Crystal  Space group  Case  Method  Remark  Result  experimental value
Hf<sub>0.5</sub>Zr<sub>0.5</sub>O<sub>2</sub> in the monoclinic P21/c phase, Sc substituting on 6.25% of cation sites and F on 3.12% of anion sites  -  fully relaxed, single Hf<sub>15</sub>Zr<sub>15</sub>Sc<sub>2</sub>O<sub>62</sub>F<sub>2</sub> SQS  DFT (r2SCAN)  not checked against measurements  shortest edge of the pseudocubic cell 5.139 Å; middle edge of the pseudocubic cell 5.192 Å; longest edge of the pseudocubic cell 5.316 Å  -
tetragonal P42/nmc phase of HfO<sub>2</sub> in which zirconium replaces 75% of the cations and fills consecutive cation planes normal to the polar phase's a axis one at a time  -  Zr<sub>24</sub>Hf<sub>8</sub>O<sub>64</sub> periodic cell, no epitaxial constraint, relaxed lattice  DFT (LDA)  the same calculation in r2SCAN+rVV10 missed its lab check; functionals disagree widely  mean static permittivity (at fixed strain) 43.5; lowest principal static permittivity (at fixed strain) 19.6; middle principal static permittivity (at fixed strain) 54.9; highest principal static permittivity (at fixed strain) 55.9  -
monoclinic hafnia  P2<sub>1</sub>/c, No. 14  nearest-neighbor F<sub>O</sub>–H<sub>i</sub> pair, O site with 3 Hf ligands, mean bond length 2.08 Å, net spin moment 0 μB when the charge is +2 and 1 μB when it is +1  DD-r²SCAN  one charge is never the lowest (negative U); the pair isn't bound at some charges  mass-weighted displacement ΔQ between the charge states (+2/+1) 2.48 amu^½ Å; largest displacement of an atom between the charge states (+2/+1) 0.20 Å  -
SiFI3 adsorbed on the Si/Ti-terminated Ti5Si3(0001) surface  -  -  detailed balance with unit sticking on optB88-vdW//rev-vdW-DF2  the same calculation in rev-vdW-DF2 missed its lab check on binding energies; some starts fell apart, so it may be short-lived  log10 of the desorption rate constant in s⁻¹ (200 °C) -4.5; log10 of the desorption rate constant in s⁻¹ (300 °C) -1.0; log10 of the desorption rate constant in s⁻¹ (400 °C) 1.5  -
tetragonal ScZn<sub>12</sub>  I4/mmm, No. 139  -  rev-vdW-DF2  -  volume 15.1 Å³/atom  volume 15.36 Å³/atom (diffraction)
gas-phase dissociative electron attachment e⁻ + In(vinyl)2 → In(vinyl)⁻ + C2H3  -  -  CCSD(T)//ωB97X-D3(BJ)  not checked against measurements  thermochemical threshold energy at 0 K 1.11 eV  -
coincidence interface of Cu(111) with Ta-terminated rock-salt TaN(111)  -  13:9 surface unit cells, twist angle 13.9°, in-plane strain in TaN of -2.3% and -2.3%  DFT (r2SCAN)  an idealized interface; the partner has distorted  shortest Cu-N distance across the interface 3.46 Å; shortest Cu-Ta distance across the interface 2.46 Å  -
a-InGaZnO<sub>4</sub> with 6.9 OH/nm²  -  reaction O-Zr(NMe2)3* + H2O → O-Zr(NMe2)2(OH)* + HNMe2 (co-reactant's ligand exchange; following O-H* + Zr(NMe2)4 → O-Zr(NMe2)3* + HNMe2; the grafted Zr is bonded to one O and one OH of the surface), 1.16 nm² supercell  r²SCAN+rVV10  one patch of a glass that a learned potential made  zero-point correction to the activation barrier (from the adsorbed state) -0.12 eV; zero-point correction to the transition-state energy (relative to the separated reactants) 0.00 eV; zero-point correction to the adsorption energy before reaction 0.11 eV; zero-point correction to the reaction energy (from the separated reactants to the separated products) 0.09 eV  -
MnP-type NiSi(010) / 4 atomic planes of hcp Ti(0001) / MnP-type NiSi(010) junction  -  bottom-up layer order, 1:4:1 surface meshes in the common cell, largest strain 3.4%, in-plane misorientation of close-packed rows 13° between layers 1 and 2 and 13° between layers 2 and 3  DFT (r2SCAN)  an idealized interface; a layer is distorted or partly rebuilt  interlayer spacing (between the Ti and the upper NiSi) 1.85 Å; shortest Ti-Si distance (between the Ti and the upper NiSi) 2.45 Å; shortest Ti-Ni distance (between the Ti and the upper NiSi) 2.45 Å  -
Li2Tl  Cmcm  axes a < c < b  DFT (r2SCAN)  -  lattice constant a 4.720 Å; lattice constant b 10.079 Å; lattice constant c 4.781 Å  -
clean NiSi(010) surface (indexed in Pnma with b as the shortest axis)  -  Cl atom (in Cl2Ge; bonded to Ge, and to Si of the surface) of reacted GeCl4 (split into Cl3Ge (on Ni and Si) and Cl (on Si)), coverage 0.89 × 10¹⁴ cm⁻²  RPBE ΔSCF on r²SCAN+rVV10 geometries  its lab check passed, but had no case like this; the thin slab distorts; the surface is metastable, as it has a lower form; other products may be lower  core-level Cl 2p3/2 binding energy (from the Fermi level, calibrated to one measured line) 199.11 eV  -
overlayer of atomic nitrogen on the Sc/Si-terminated (010) surface of ScSi (lattice parameters c < a < b)  -  supercell area of 1.16 nm²  RPBE//rev-vdW-DF2  not checked against measurements; the surface itself rearranges; the thin slab's top layer has slid  mean formation energy per adsorbate (13.8 per nm², against N2(g)) -0.91 eV  -
the aqueous oxidation of the Ge-Si bond of Ge(SiH3)(OH)2-SiH3 (a cluster model of SiGe) by H2O2 with HF  -  3 further explicit waters, etchant at 1 mol/L, its parts already together, multistep oxidation  LC-ωPBE-D3(BJ)/SMD//B3LYP-D4  this method missed its lab check; the change with temperature is unreliable; ωB97M-V's barriers for Ge and SiGe are far above those from measured etch rates  log10 of the Eyring rate per bond in s⁻¹ (80 °C, 1 mol/L of preassociated etchant) -2.7  -
reaction SeHI(g) → SeH(g) + I(g)  -  -  PBE0-D3(BJ)//ωB97X-D3(BJ)  not checked against measurements  bond dissociation energy at 0 K 1.79 eV  -
4H-silicon carbide  -  nearest-neighbor B<sub>Si</sub>–Va<sub>C</sub> pair, 4H polytype, charge 0, spin 1/2, on the hexagonal site of C and the quasi-cubic site of Si, about Cs symmetry, nucleus: Si with 4 C at 1.88 Å, 3.04 Å from the atom with the most spin  DD-PBE0 on HSE06 geometries  -  net spin on the atom (in its Voronoi cell) 0.019 electrons  -
(0001) face of alpha-quartz SiO<sub>2</sub> bearing 9.7 geminal silanols per square nanometer  -  etch step (*O)Si(OH)3 + HF(g) → *OH + SiF(OH)3(g) (HF breaking the last Si-O back bond; once the site has reacted with 1 H2O), cell area 1.44 nm²  r²SCAN+rVV10  -  length of the new O-H bond in the product 0.98 Å  -